Computed values

anticotunnite Li$_{2}$S, (010) facet, 9.4 Å film by HISS -> calculated lowest direct band-gap energy E$_{dir}$ 4.475 eV
orthorhombic ordered Cd$_{0.5}$Zn$_{0.5}$S$_{0.5}$Se$_{0.5}$ [Pmn2$_{1}$], (110) facet, 14.0 Å film by HSE06 -> calculated lowest direct band-gap energy E$_{dir}$ 2.472 eV [experiment: Cd0.5Zn0.5S0.5Se0.5 (wurtzite, P63mc): band gap = 2.43 eV (film, 300 K, optical transmission)]
rhombohedral ordered In$_{0.5}$Al$_{0.5}$Sb [R3m], (11$\bar{2}$0) facet, 9.0 Å film by HSE06@PBE -> calculated lowest direct band-gap energy E$_{dir}$ 1.551 eV
orthorhombic ordered In$_{0.5}$Ga$_{0.5}$S$_{0.5}$Se$_{0.5}$ [Pmn2$_{1}$] by HISS -> calculated lowest direct band-gap energy E$_{dir}$ 2.639 eV
InGaSe2 [Pmma], sheet, 2 layers by r²SCAN+D3(BJ) -> calculated lowest direct band-gap energy E$_{dir}$ 1.707 eV
3R-WS2 [R3m], sheet, 1 layer by GW (G0W0 from r²SCAN) -> calculated lowest direct band-gap energy E$_{dir}$ 2.881 eV [experiment: bulk WS2 (3R, R3m): smallest direct gap = 2.06 eV (77 K, A exciton transition energy, exciton binding not added)]
trigonal InB$_{3}$N$_{4}$ [P3m1], (11$\bar{2}$0) facet, 5.5 Å film by HSE06 (remark: doubtful: the cells may differ in a second way, such as a distortion that only some of them made, so their differences needn't come from the stated change) -> calculated lowest direct band-gap energy E$_{dir}$ 1.957 eV
rhombohedral HgZn$_{2}$S$_{3}$ [R3m], (11$\bar{2}$0) facet, 7.8 Å film by WC -> calculated lowest direct band-gap energy E$_{dir}$ 1.992 eV
tetragonal ordered In$_{0.2}$Al$_{0.8}$N [I$\bar{4}$], (100) facet, 10.6 Å film by PBEsol+D3 -> calculated lowest direct band-gap energy E$_{dir}$ 0.897 eV [experiment: In0.2Al0.8N (alloy, P63mc): band gap = 4.24 eV (film, along c, 300 K, spectroscopic ellipsometry)]
Al5P2As3 [C2], (100) surface, 8.8 Å film by LDA -> calculated lowest direct band-gap energy E$_{dir}$ 0.614 eV
BeAg2SnSe4 [I-4], (100) surface, 8.8 Å film by N12-SX -> calculated lowest direct band-gap energy E$_{dir}$ 1.734 eV
monoclinic BeZnS$_{2}$ [Cm], (11$\bar{2}$0) facet, 7.2 Å film by GLLB-SC -> calculated lowest direct band-gap energy E$_{dir}$ 5.358 eV
cubic Fr$_{2}$ScAgCl$_{6}$ [Fm$\bar{3}$m], (110) facet, 14.7 Å film by HSE06 -> calculated lowest direct band-gap energy E$_{dir}$ 4.779 eV
orthorhombic GaO [Immm], (010) facet, 4.0 Å film by PBEsol -> calculated lowest direct band-gap energy E$_{dir}$ 2.605 eV
monoclinic Sn$_{2}$BiSbSe$_{5}$ [Cm], (010) facet, 8.8 Å film by HSE06 -> calculated lowest direct band-gap energy E$_{dir}$ 0.881 eV
HfTiSi2O8 [Immm], (001) surface, 9.6 Å film by HISS -> calculated lowest direct band-gap energy E$_{dir}$ 3.278 eV
orthorhombic BiAlO$_{3}$ [Pcca] by HSE06 -> calculated lowest direct band-gap energy E$_{dir}$ 3.559 eV
ScCuOS [P4/nmm] by HSE06 -> calculated lowest direct band-gap energy E$_{dir}$ 2.791 eV, hole effective mass (harmonic mean over directions) 0.728 m₀
tetragonal RhGaO$_{4}$ [I4$_{1}$md], (110) facet, 11.2 Å film by HISS (remark: doubtful) -> calculated lowest direct band-gap energy E$_{dir}$ 0.474 eV
orthorhombic Ga$_{3}$NP$_{2}$ [Imm2], (010) facet, 10.9 Å film by GW (G0W0 from r²SCAN) -> calculated lowest direct band-gap energy E$_{dir}$ 1.648 eV
monoclinic AgPb$_{2}$ClBr$_{4}$ [C2/m], (100) facet, 11.9 Å film by HSE06 -> calculated lowest direct band-gap energy E$_{dir}$ 3.091 eV
monoclinic W$_{2}$MoS$_{4}$Te$_{2}$ [Cm], atomically thin sheet, 1 layer by r²SCAN+D3(BJ) -> calculated lowest direct band-gap energy E$_{dir}$ 1.640 eV
Th2S2SeH2 [R-3m], sheet, 1 layer by HSE06+D3(BJ) -> calculated lowest direct band-gap energy E$_{dir}$ 3.885 eV, hole effective mass (harmonic mean over directions) 0.901 m₀
fergusonite LuNbO$_{4}$ [C2/c], (010) facet, 5.4 Å film by HSE06 -> calculated lowest direct band-gap energy E$_{dir}$ 5.644 eV
trigonal ordered Ga$_{0.5}$Al$_{1.5}$NP [P3m1], (11$\bar{2}$0) facet, 3.5 Å film by HISS -> calculated lowest direct band-gap energy E$_{dir}$ 3.994 eV
RbIn$_{4}$I$_{5}$, (100)-oriented film, about 11 Å thick ({310} on the underlying cubic axes) by HSEsol -> calculated lowest direct band-gap energy E$_{dir}$ 2.409 eV
CsAuF6 [R-3m], (11-20) surface, 8.1 Å film by r2SCAN -> calculated lowest direct band-gap energy E$_{dir}$ 2.989 eV
orthorhombic HgS [Pmn2$_{1}$] by PBEsol -> calculated lowest direct band-gap energy E$_{dir}$ 0.595 eV [experiment: HgS (P3121): band gap = 2.0 eV (red form)]
Sr$_{2}$Zn$_{3}$O$_{5}$, (010)-oriented film, about 8 Å thick (on the ordered crystal's own axes), with Mg for the outermost Zn by sX-LDA -> calculated lowest direct band-gap energy E$_{dir}$ 3.300 eV
Ga2BAs3 [I-4m2], (100) surface, 3.8 Å film by LDA -> calculated lowest direct band-gap energy E$_{dir}$ 1.225 eV
ZrSe2 [P-6m2], sheet, 5 layers by HSE03 -> calculated lowest direct band-gap energy E$_{dir}$ 1.585 eV [experiment: bulk ZrSe2 (P-3m1): smallest direct gap = 1.61 eV]
CsLiCd3O4 [Cm], (010) surface, 7.5 Å film by TM -> calculated lowest direct band-gap energy E$_{dir}$ 1.253 eV